formula, space group, case, method, remark, result, experiment
triclinic SnPbAuCl7, P1, -, vdW-DF-cx, doubtful, average electron effective mass 2.11 mₑ, -
tetragonal CaPbF4, P4/mmm, -, PBEsol, -, bulk modulus K 81 GPa, -
rhombohedral Ir4As4Te3Se, R3, -, evGW0@r2SCAN, -, computed VBM–CBM gap 1.30 eV, -
CdRhNiTl, F-43m, -, r²SCAN, -, V/N 16.2 A^3/atom, -
monoclinic Zn2Pb2SeS3, Pm, -, r2SCAN+rVV10, -, formation energy -0.76 eV atom⁻¹, -
tetragonal TiCoAg, I4mm, -, HSE06, -, second-order elastic constant C44 82.46 GPa; Poisson's ratio νH in the Hill approximation 0.306, -
HgF, I4/mmm, -, PET-OMat-S+D3(BJ) (machine-learned potential), -, lowest optical phonon frequency at Γ (imaginary shown as negative) 40.05 cm⁻¹, -
monoclinic CuAg2O, C2/m, -, r²SCAN, -, V/N 13.7 A^3/atom, -
TiCuAl2, P4/mmm, -, LDA, -, density of states within about 0.2 eV of the Fermi energy 0.438 states/eV per atom; Fermi-surface average of vF 4.723 10⁵ m/s, -
cubic BeAlB, F-43m, -, HSE06, doubtful, computed VBM–CBM gap 0.24 eV, -
beta-BeO, -, -, Tersoff (force field), -, V/N 7.9 A^3/atom, volume 6.97 Å³/atom (diffraction)
stannite Cu2MnSnS4, -, +0.5% biaxial strain in the (110) plane, PBEsol+DMFT, -, long-time d-shell moment in the paramagnet (maximum over sites) 4.468 Bohr magnetons; largest instantaneous d-shell magnetic moment 4.515 Bohr magnetons, -
orthorhombic K2PdTe2, Immm, -, PBEsol, doubtful, one-third of the trace of the high-frequency dielectric tensor 8.046; n∞ (orientational average) 2.837, -
trigonal ScGeTe3, P-31m, -, rev-vdW-DF2, -, V/N 31.6 A^3/atom, -
cubic AlIn3N4, P-43m, -, r²SCAN, without LO-TO splitting, ω_max(Γ) 647 cm⁻¹, -
Ru2GaAl, P4/mmm, -, PET-OMAD-S (machine-learned potential), -, second-order elastic constant C44 117.9 GPa; Poisson's ratio νH in the Hill approximation 0.301; aggregate compressional wave velocity VP 5.966 km s⁻¹; polycrystalline transverse sound velocity 3.184 km s⁻¹; Debye characteristic temperature from elastic data 447.5 K, -